Calculated properties

Q: What does GGA-PBEsol give for Ca₃Sb₂ (space group P3̄m1) (remark: without LO-TO splitting)?
A: The top zone-centre optical mode is 188 cm^-1.

Task: estimate the GGA-PBEsol result for otavite (CdCO₃) (space group R3̄c) (remark: without LO-TO splitting).
Answer: top zone-centre optical mode 1389 cm^-1
When it is measured, the highest zone-centre phonon is 1393 cm⁻¹ (powder, Raman at ambient conditions).

Task: estimate the PET-OMAD-S (machine-learned potential) result for zinc blende BeSe (remark: without LO-TO splitting).
Answer: top zone-centre optical mode 507 cm^-1
Measurements on BeSe (F-43m) find a highest zone-centre phonon of 501 cm⁻¹ (film, Raman scattering).

Task: estimate the r²SCAN result for CaF2-type NiSi₂ (remark: without LO-TO splitting).
Answer: top zone-centre optical mode 334 cm^-1

Q: What does GGA-PBEsol give for CdAs₂O₆ (space group P3̄1m) (uniaxial strain ∥ [0001]: +2.25%) (remark: without LO-TO splitting)?
A: The top zone-centre optical mode is 714 cm^-1.

Q: What does PET-OMat-S (machine-learned potential) give for AlMoN₂ (space group P3m1) (remark: without LO-TO splitting)?
A: The top zone-centre optical mode is 868 cm^-1.

Task: estimate the DFT-LDA result for Ta₂PbO₆ (space group P3̄1m) (remark: without LO-TO splitting).
Answer: top zone-centre optical mode 767 cm^-1

Q: What does GGA-PBEsol give for half-Heusler PtHfGe (remark: without LO-TO splitting)?
A: The top zone-centre optical mode is 184 cm^-1.

Task: estimate the GGA-PBEsol result for Si5Sn (space group R32) (remark: without LO-TO splitting).
Answer: top zone-centre optical mode 308 cm^-1

Q: What does PET-OMAD-S (machine-learned potential) give for alpha-Ta₂C (at 9 GPa) (remark: without LO-TO splitting)?
A: The top zone-centre optical mode is 683 cm^-1.

Task: estimate the GGA-PBEsol result for TiHfCN (space group P3m1) (remark: without LO-TO splitting).
Answer: top zone-centre optical mode 721 cm^-1

Q: What does GGA-PBEsol give for Bi₂Mg₂Ca (space group P3̄m1) (at 1 GPa) (remark: without LO-TO splitting)?
A: The top zone-centre optical mode is 239 cm^-1.

Q: What does GGA-PBEsol give for SnNaP (space group P6₃mc) (remark: without LO-TO splitting)?
A: The top zone-centre optical mode is 318 cm^-1.

Q: What does GGA-PBEsol give for NaSbTe2 (space group R-3m) (remark: without LO-TO splitting)?
A: The top zone-centre optical mode is 164 cm^-1.

Q: What does optB88-vdW give for Ba₂N (space group R3̄m) ((0001) in-plane biaxial strain of +1%) (remark: without LO-TO splitting)?
A: The top zone-centre optical mode is 312 cm^-1.

Q: What does SevenNet-l3i5 (machine-learned potential) give for Mo₂CSi (space group P6̄m2) (remark: without LO-TO splitting)?
A: The top zone-centre optical mode is 463 cm^-1.